We ran rSCAN on ZnSe (-1.5% biaxial strain in the (110) plane) and found that its energy relative to the unstrained cell is 4.013 meV/atom and its mean in-plane stress, positive in tension is -1.844 GPa.
When Nb₂WMo (space group P2/m) (-3.6% biaxial strain in the (100) plane) is calculated with DFT (LDA), the volume is 15.6 Å³ per atom.
We ran rev-vdW-DF2 on BP (space group P-6m2) (+1% biaxial strain in the (0001) plane) and found that its volume is 16.3 Å³ per atom. Measurements on unstrained BP (F-43m) find a volume of 11.68 Å³/atom (diffraction).
When Sr₂ZrSnO₆ (space group P4/m) is calculated with DFT-PBEsol, the lattice constant a is 5.710 Å, the lattice constant c is 4.157 Å, the density is 5.896 g/cm³, the mean distance to the nearest neighbour is 2.173 Å, the shortest distance from Sn to its first shell of neighbours is 2.052 Å and the longest distance from Sn to its first shell of neighbours is 2.079 Å.